First-principles data

Te_Sb^0 (site 2 of 2) in Al5Sb3Te3 [Pmm2] (44-atom supercell, referenced to the pure elements) was studied in DFT (r2SCAN) (remark: doubtful), where its formation energy equals 0.84 eV. Within MN15, Na2Te3Mo3O16 [C2] is found to have a calculated widest gap near the Fermi level of 5.745 eV and a calculated gap between filled and empty levels of 5.745 eV. When it is measured, the band gap is 2.95 eV. Within vdW-DF-C09, BaCo3NiO8 [R-3m] is found to have a largest spin moment on one atom of 0.289 μB. Within DFT (r2SCAN), Y8Al [I4/mmm] is found to have a density of states within about 0.2 eV of the Fermi level of 1.633 states/eV per atom. Within DFT (r2SCAN), ZrUS2Se2 [Pmn21] is found to have a largest spin moment on one atom of 1.891 μB and an energy of mixing from USSe and ZrSSe in the Pnma structure of 29.96 meV/atom. Within DFT (LDA), the (11-20) surface of ordered Hf0.5Ti0.5NiSi [R3m] (6.0 Å thick) (remark: doubtful: it includes the strain energy of another functional's geometry) is found to have a surface energy of 2.66 J/m2. Within hybrid DFT (HSE06), the (010) surface of Pd4AuIn [C2/m] (7.8 Å thick) is found to have a work function of 4.83 eV. MgCo6GaC2 [Fm-3m] was studied in optB86b-vdW, where its density of states within about 0.4 eV of the Fermi level equals 0.884 states/eV per atom, its spin polarisation near the Fermi level equals -11.55 % and its largest spin moment on one atom equals 0.191 μB. Within rVV10, a 2D form of ordered Zr0.6Ti0.4S2 [C2/m] (1 monolayer) is found to have a mean electron effective mass of 0.75 m_e. Within optB88-vdW, Ti8Cd3Cu [C2/m] (remark: doubtful: it includes the strain energy of another functional's geometry) is found to have an energy of mixing from Ti2Cu and Ti2Cd in the I4/mmm structure of 36.93 meV/atom. Within SOGGA, the (110) surface of Ti2Ni2AlBi [I-42d] (4.1 Å film) is found to have a work function of 4.00 eV. A 2D form of cadmium(II) iodide was studied in hybrid DFT (HSE06), where its ionization energy equals 7.04 eV.